Simulation summary

Formula, Symmetry, System, Theory, Remark, Result, observed
ordered Sc0.6Al0.4N, I4/mmm, -, GGA-PBEsol, -, atomic volume 10.2 A^3/atom, -
3R-tungsten(IV) selenide, -, "(0001) biaxial strain, ε = +1%", optB88-vdW, -, atomic volume 21.8 A^3/atom, unstrained WSe2 (P63/mmc): volume 20.15 Å³/atom (diffraction)
Sr4Al6O12Te, I-43m, -, HSE, -, calculated minimum direct energy gap 3.830 eV, -
ScY2N3, Immm, -, PET-OMat-S (machine-learned potential), without LO-TO splitting, highest-frequency Γ mode without LO–TO splitting 513 cm^-1, -
Sn2Ge3SeTe4, R3m, -0.8% biaxial strain in the (11-20) plane, HSE, -, calculated minimum direct energy gap 0.684 eV, -
K2SnTeO6, R3, -, TASK, doubtful, harmonic mean of the directional hole effective masses 7.948 mₑ, -
KRbCrH5, Pmmm, -, GGA-PBEsol, not the ground state, net spin moment 0.38 μ_B/atom, -
Ca5Mg, P-6m2, -, MS1, -, atomic volume 41.2 A^3/atom, -